Computed values

When delta′-dititanium nitride (ε_biax = -0.75% in the (001) plane) is calculated with PET-MAD-S 1.6 (machine-learned potential), the volume is 12.4 Å3/atom. Measurements on unstrained Ti2N (I41/amd) find a volume of 12.58 Å³/atom (diffraction).
When trigonal Li2SrSiO4 (lithium strontium orthosilicate) (P3121) (P = 15 GPa) is calculated with rigid-ion Morse (force field), the volume is 10.4 Å3/atom.